First-principles data

| Crystal | Space group | Case | measured | Theory | Remark | Result |
|---|---|---|---|---|---|---|
| tetragonal LiYO₂ | - | - | LiYO2 (P21/c): volume = 12.87 Å³/atom (diffraction) | r2SCAN meta-GGA | - | cell volume per atom 12.8 Å³/atom |
| C-face 3C-SiC(111) terminated with 2/3 ML CN and 1/3 ML As under +2.5% strain | - | - | - | VASP (PBE) | counted from the hydrogen-terminated face | induced surface stress -6.90 N/m |
| calcium yttrium copper iodide (CaYCuI₆) | P312, #149 | (0001) surface plane | - | r2SCAN+rVV10 | - | E_surf 0.10 J m-2 |
| lead bismuth vanadium oxide (PbBiVO₅) | C2/m, #12 | - | - | r2SCAN meta-GGA | - | mass density 7.46 g cm⁻³; energy above the convex hull of competing phases 9 meV per atom; E_coh per atom 4.93 eV per atom |
| Ca2Ir2I | P-6m2 | ion: I, by: vacancy | - | the learned potential PET-OMat (on structures that it relaxed and DFT didn't) | - | I vacancy migration barrier from a machine-learned potential 0.49 eV |
| calcium palladium antimonide (CaPdSb) | F4̄3m, #216 | (100) surface plane | - | r2SCAN meta-GGA | - | E_surf 0.76 J m-2 |
| Nd-Ni-In compound Nd₂Ni₂In | Cmmm, #65 | - | - | r2SCAN meta-GGA | 4f moments left out | magnetization M 0.00 μ_B/atom |
| Cs₂SbF₅ | Cmcm, #63 | - | - | r2SCAN meta-GGA | - | formation energy per atom -2.84 eV per atom |
| barium silver sulfide (Ba₃Ag₄S₅) | P1̄, #2 | - | - | HSE06 hybrid DFT | - | theoretical energy band gap 1.80 eV |
| Ba₂Ca(O₂)₃ | C2/m, #12 | - | - | r2SCAN+rVV10 | - | magnetization M 0.00 μ_B/atom |
| thallium copper rhodium selenide (TlCuRh₂Se₄) | R3m, #160 | ion: Cu, by: vacancy | - | the learned potential PET-MAD (on structures that it relaxed and DFT didn't) | - | Cu vacancy migration barrier from a machine-learned potential 0.48 eV |
| HF with O=C(O)C(Cl)(Cl)Cl, 250 °C, 3000 Pa | - | - | - | B3LYP-D3(BJ) saddle energies with OrbMol vibrations in Eyring rates | the pressure is the additive's, beside 1,000 Pa of HF | fraction of the nitride etch rate due to the additive 0.85; decimal logarithm of the rate of nitride etching in nm per minute -2.08; log₁₀ of the selectivity S for nitride 3.61 |
| K₂TiF₆ (potassium hexafluorotitanate(IV)) | P6₃mc, #186 | - | K2TiF6 (P-3m1): volume = 14.63 Å³/atom (diffraction) | r2SCAN meta-GGA | - | cell volume per atom 14.9 Å³/atom |
| barium manganese hydride (Ba₂MnH₇) | Imm2, #44 | - | - | r2SCAN meta-GGA | - | magnetization M 0.00 μ_B/atom |
| YSCl | R3̄m, #166 | - | - | r2SCAN meta-GGA | - | theoretical energy band gap 3.30 eV |
| nickel palladium oxide (NiPdO₄) | P2/c, #13 | - | - | r2SCAN+rVV10 | - | cell volume per atom 10.4 Å³/atom |
| CrB-type nickel monoboride | - | (130) surface plane, spin polarisation off | - | GGA-PBE | - | E_surf 1.78 J m-2 |
| Si: silicon with 1 Cu, 1 Si and 2 H added, in charge state +1, structure c88d21 | - | - | - | Our DFT code (PBEsol) | - | energy difference ΔE with respect to the starting configuration -1.29 eV |
| Sm-Ga-Al compound SmGa₂Al₂ | I4/mmm, #139 | - | - | r2SCAN meta-GGA | - | cell volume per atom 19.2 Å³/atom |
| Y-Hf-Mo-Re compound Y₂Hf₄Mo₉Re₃ | P3̄m1, #164 | - | - | GGA-PBE | - | cell volume per atom 18.4 Å³/atom |
| Ir/Co₂/Os₁/Ag₁ stack under +0.5% strain | - | - | - | spin-polarised PBEsol | - | work function 4.91 eV; capping-layer work of separation W_sep 6.41 J m-2 |
| K₃BrCl₂ | I4/mmm, #139 | - | - | DD-r2SCANH with spin-orbit coupling | - | theoretical energy band gap 8.07 eV |
| silver cadmium indium sulfide (AgCdInS₃) | P1, #1 | - | - | r2SCAN meta-GGA | - | theoretical energy band gap 0.76 eV |
| iridium gallium boride (Ir₃GaB₂) | I4̄m2, #119 | - | - | r2SCAN meta-GGA | - | magnetization M 0.00 μ_B/atom |